DFT results

Crystal, Symmetry, System, experiment, Functional, Remark, Volume per atom [Å^3/atom]
wurtzite CdTe, -, -, CdTe (F-43m): volume = 34.01 Å³/atom (diffraction), PW91, -, 35.7
Mg1 O3 Zn2, P3m1, "biaxial ε∥ = +1.5%, (101̄0) plane", -, PBEsol, -, 12.0
Cl2 Cu2 Mg3 O4, I4/mmm, -, -, LDA, doubtful: it relaxed to a cell whose proportions differ from the given one's by over 8%, 11.9
ordered Sn₀.₂Ge₀.₈Te, Cm, "biaxial ε∥ = +2.4%, (001) plane", -, r²SCAN, -, 29.7
ordered PbSe₀.₂₅Te₀.₇₅, P4/mmm, -, -, PBEsol, -, 32.3
MgCNi3, Pm-3m, at 3 GPa, -, SevenNet-0 (machine-learned potential), -, 10.9
Ga2 In4 N1 Sb5, P3m1, -, -, PBEsol, -, 29.2
Ru2GeSi, P21, -1.6% uniaxial strain along [010], -, PBE, -, 13.9
Br6 Cs2 Se1, Fm3̄m, -, -, SevenNet-0 (machine-learned potential), -, 37.8
beta-Ga₂O₃, -, "biaxial ε∥ = +1%, (100) plane", "unstrained Ga2O3 (C2/m): volume = 10.44 Å³/atom (273 K, diffraction)", PBEsol, -, 10.7
Mn1 Ni1 Rh1 Si1, F4̄3m, -, -, PBE, -, 12.7
ScBP2, P3m1, -, -, PBE+D3(BJ), -, 14.0
Au3 Bi1 Cu3 Sn5, P3m1, -, -, PBEsol, -, 20.8
2H-SiC, P6₃mc, wurtzite starting geometry, volume = 10.34 Å³/atom (diffraction), vdW-DF-cx, -, 10.6
Li1 Pd2 Sn1, Fm3̄m, -, volume = 15.36 Å³/atom (diffraction), MACE-MPA-0 (machine-learned potential), -, 16.0
Ga1 In1 S3, R32, -, -, MACE-MPA-0 (machine-learned potential), -, 20.7